DFT results

With PBEsol0, we obtain for a P-for-O substitution in ferroelectric LiTaO3 (1 in 24) a calculated largest E_g near the Fermi energy of 2.468 eV, a calculated E_LUMO − E_HOMO of 2.468 eV, a net spin magnetization integrated over the cell of 1 μB and a largest on-site spin moment of 0.419 μB. In experiments on undoped LiTaO3 (R3c), the band gap is 4.7 eV.

Calculations on Sc3ZrO6 (P2_1/m, monoclinic) with DFT-r2SCAN yield a K_0 of 201 GPa.

With DFT-PBEsol, we obtain for Ti2CoAu (P2_1/m, monoclinic) a DOS near E_F (about ±0.4 eV) of 0.911 states/eV per atom.

With AM05, we obtain for a neutral Ni-on-Sb antisite defect in CoNi2InSb (P-6m2, hexagonal) (30-atom cell) a DOS near E_F (about ±0.4 eV) of 0.952 states/eV per atom, a spin polarization near E_F of -19.95 %, a net spin magnetization integrated over the cell of 4.713 μB and a largest on-site spin moment of 0.924 μB.

Calculations on Br substituting for O in RuO2 (Pa-3) (1 in 16) with AM05 yield a DOS near E_F (about ±0.4 eV) of 0.551 states/eV per atom.

Calculations on the SrPdIn(10-10) surface (P-62m, hexagonal) (6.5 Å film) with DFT-PBEsol (remark: doubtful) yield a DOS near E_F (about ±0.2 eV) of 0.431 states/eV per atom.

Calculations on a neutral Se-on-W antisite defect (site 1 of 3) in W3ReS4Se4 (Pmm2, orthorhombic) (24-atom cell, from the pure elements) with TM (remark: doubtful: it includes the strain energy of another functional's geometry) yield a defect formation enthalpy ΔH_f of 4.93 eV.

Calculations on Ca2Pt4GaSn3 (P-4m2, tetragonal) with DFT-r2SCAN yield a DOS near E_F (about ±0.4 eV) of 0.458 states/eV per atom.

Calculations on Nb2CrFe3 (R-3m, rhombohedral) with DFT-r2SCAN (remark: doubtful: it includes the strain energy of another functional's geometry) yield a formation enthalpy of 0.21 eV atom⁻¹.

With optB86b-vdW, we obtain for the La3GeS2(11-20) surface (P-3m1, trigonal) (10.6 Å film) a calculated energy band gap of 0.00 eV.

With WC, we obtain for Pb substituting for Al in NiAs-type AlAs (P63/mmc) (1 in 18) a DOS near E_F (about ±0.4 eV) of 0.243 states/eV per atom.

Calculations on CaPb2SnTe2S2 (P2/m, monoclinic) with DFT-HSE06 (remark: doubtful: the cell and its end members may not have kept one structure) yield a mixing enthalpy with respect to P2/m CaPb2SnTe4 and P2/m CaPb2SnS4 of 83.13 meV/atom.

Calculations on Bi substituting for Ti (site 2 of 2) in HfTi2SiO8 (Cmm2) (1 in 4) with r2SCAN+rVV10 (remark: doubtful) yield a net spin magnetization integrated over the cell of 0.500 μB and a largest on-site spin moment of 0.083 μB.

With mBEEF, we obtain for Li4SnO4 (Cmcm, orthorhombic) an orientationally averaged effective hole mass (harmonic average) of 1.740 m_e.

With DFT-HSE06, we obtain for In substituting for Sn in Pt7Sn (Fm-3m) (1 in 4) a DOS near E_F (about ±0.4 eV) of 0.776 states/eV per atom.

Calculations on a neutral Te-on-Zn antisite defect (next to 1 S, 1 Se and 2 Te) in Zn8SSeTe6 (Pmm2, orthorhombic) (32-atom cell) with DFT-r2SCAN yield a calculated largest E_g near the Fermi energy of 1.084 eV and a calculated E_LUMO − E_HOMO of 0.000 eV.

Calculations on a Mn-for-Cu substitution (site 1 of 2) in enargite-type Cu3PS4 (1 in 12) with DFT-r2SCAN yield a lattice parameter along the a axis of 7.285 Å, a cell parameter along the b axis of 6.306 Å, a c lattice constant of 6.052 Å, a doped-site bond distance d_avg, averaged over the 4 nearest neighbours of 2.357 Å and an atomic volume change ΔΩ/Ω_0 of 1.375 %.

With DFT-r2SCAN, we obtain for Sr2TaNO3 (Cmcm, orthorhombic) a formation enthalpy of -2.80 eV atom⁻¹.

With DFT-HSE06, we obtain for a Mg-for-Al substitution (site 4 of 4) in Ga4Al4AsSb7 (Cm, monoclinic) (1 in 12) a calculated largest E_g near the Fermi energy of 0.935 eV and a calculated E_LUMO − E_HOMO of 0.000 eV.

With DFT-PBEsol, we obtain for the (11-20) surface of Hf4C2AsTe (P-6m2) (8.6 Å film) a work function Φ of 3.99 eV.

With DFT-HSE06, we obtain for a neutral Sr-on-Ca antisite defect in Sr2CaNbO6 (P2_1/c, monoclinic) (40-atom cell) a DOS near E_F (about ±0.4 eV) of 0.565 states/eV per atom.

With DFT (LDA), we obtain for HfS (I4_1md, tetragonal) (remark: doubtful: it includes the strain energy of another functional's geometry) a formation enthalpy of -1.84 eV atom⁻¹.

Calculations on the (11-20) surface of PdCu (R-3m) (9.4 Å film) with DFT-HSE06 yield a calculated energy band gap of 0.00 eV. Measurements on bulk PdCu (Pm-3m) find a band gap of 0 eV (metallic, no gap).

With PBEsol+SOC, we obtain for a Hf-for-Ca substitution in cubic CaSiO3 perovskite (Pm-3m, cubic) (1 in 8) (remark: doubtful: the moment doesn't fit the electron count, so bands are partly filled on this k-mesh) a net spin magnetization integrated over the cell of 1.5 μB, a largest on-site spin moment of 0.963 μB and a maximum absolute local orbital moment of 0.343 μB.

Calculations on a neutral Pd vacancy defect in Y4Rh3Pd (P4/mmm, tetragonal) (32-atom cell) with DFT-PBEsol yield a DOS near E_F (about ±0.4 eV) of 0.524 states/eV per atom.

With DFT-PBEsol, we obtain for the AgCuF3(001) surface (Pnma, orthorhombic) (11.0 Å film) (remark: doubtful) a magnetic moment per atom of 0.08 μB per atom.

With DFT-r2SCAN, we obtain for a Cr-for-Cu substitution in infinite-layer SrCuO2 (1 in 8) (remark: doubtful: differences from other cells or methods may come from unequal k-meshes, smearings or other settings) a largest on-site spin moment of 2.845 μB.

Calculations on the (11-20) surface of MnSb2O6 (P-31m) (10.4 Å film) with HSE12s yield a largest on-site spin moment of 4.523 μB.

Calculations on a Re-for-Ta substitution in hexagonal TaSi2 (1 in 18) with r2SCAN+SOC (remark: doubtful: it includes the strain energy of another functional's geometry) yield a ΔE_sub of 0.89 eV.

Calculations on a neutral P vacancy defect (site 1 of 3) in Y2RuNi3P4 (P-4m2, tetragonal) (30-atom cell) with DFT-PBEsol yield a DOS near E_F (about ±0.4 eV) of 0.503 states/eV per atom.

With DFT-HSE06, we obtain for a thin (10-11)-oriented layer of RhPt (about 9 Å thick ({533} on the underlying cubic axes), with Co for the outermost Pt) a magnetic moment per atom of 1.20 μB per atom.

Calculations on a Cd-for-Sc substitution in LaScTl2Se4 (P2/m, monoclinic) (1 in 4) with PET-OMAD-S (machine-learned potential) yield a ΔE_sub of 3.37 eV.